crystal & symmetry & case & theory & remark & result & expt. \\
\hline
Sc$_{17}$Mo$_{3}$TcO$_{35}$F & #1 & - & DFT (r2SCAN) & - & bulk modulus 179 GPa & - \\
zirconium lead tin carbide (Zr$_{3}$PbSnC$_{2}$) & #10 & - & DFT (r2SCAN) & - & net moment 0.00 μB per atom & - \\
ScLuBa$_2$H$_2$O$_4$ & P3$_1$21 & - & DFT (r2SCAN) & - & energy of formation -2.69 eV per atom & - \\
HgZn$_{2}$GaAsSe$_{3}$ & #25 & - & r2SCAN+rVV10 & - & density 6.19 g/cm³; energy above competing phases 54 meV/atom; cohesive energy 2.84 eV/atom & - \\
TiNiSi-type LaPtSn & - & neutral Pt vacancy & DFT (r2SCAN) & - & change of the net moment by a vacancy 0.00 μB & - \\
Li$_{12}$AuZr$_{4}$Nb$_{3}$Te$_{8}$O$_{48}$ & #1 & - & r2SCANh & - & net moment 0.00 μB per atom & - \\
tin vanadium oxide (Sn$_{3}$V$_{4}$O$_{16}$) & #2 & - & DFT (r2SCAN) & - & theoretical band gap 2.85 eV & - \\
CuIrO2 & P63/mmc & (20-23) surface & r2SCAN+U & may be polar & surface energy 1.24 J/m² & - \\
scandium oxyhydroxide & #160 & NSP calculation & r2SCAN+rVV10 & - & volume 10.4 Å³ per atom & - \\
CuAu-ordered copper indium sulfide & - & (112) slab & DFT (r2SCAN) & - & adsorption energy of whole H2 in r2SCAN -0.06 eV & - \\
La$_{4}$CrHfRu$_{2}$O$_{12}$ & #14 & - & DFT (r2SCAN) & - & energy of formation -2.94 eV per atom & - \\
niobium molybdenum silicide (NbMo$_{2}$Si$_{6}$) & #21 & (001) slab & RPBE & - & adsorption energy of CO by RPBE -1.66 eV & - \\
lanthanum tantalate & #33 & - & DFT (r2SCAN) & - & volume 13.7 Å³ per atom & LaTaO4 (Cmc21): volume 13.61 Å³/atom (diffraction) \\
CsPd6S2 & P-3 & (0001) surface & RPBE & - & adsorption energy of H by RPBE -0.03 eV & - \\
aluminum niobium oxide (Al$_{2}$Nb$_{6}$O$_{11}$) & #164 & - & HSEsol & - & net moment 0.00 μB per atom & - \\
CaSc4In2S8 & Pm & - & r2SCAN+rVV10 & - & volume 22.7 Å³ per atom & - \\
La$_{3}$GeTe$_{2}$ & #12 & - & r2SCAN+rVV10 & - & theoretical band gap 0.00 eV & - \\
Tl2GeO3 & P21/c & - & hybrid DFT (HSE06) & - & theoretical least direct gap 3.50 eV & - \\
Ac$_{3}$GeN & #221 & - & DFT (r2SCAN) & - & energy of formation -0.78 eV per atom & - \\
Mo6NiZn3N2 & P21 & - & DFT (r2SCAN) & - & shear modulus 123 GPa; Young's modulus 317 GPa & - \\
vanadium(V) oxide & #12 & - & r2SCAN+rVV10 & - & net moment 0.00 μB per atom & - \\
Ta-Zn compound Ta$_{33}$Zn$_{7}$ & #11 & - & DFT (r2SCAN) & - & volume 17.4 Å³ per atom & - \\
scandium oxyfluoride & #166 & - & r2SCAN+rVV10 & - & shear modulus 72 GPa; Young's modulus 190 GPa & - \\
niobium trichloride & #38 & - & r2SCAN+rVV10 & the magnetic order is undecided & largest atomic moment 0.72 μB; magnetisation 0.00 T & - \\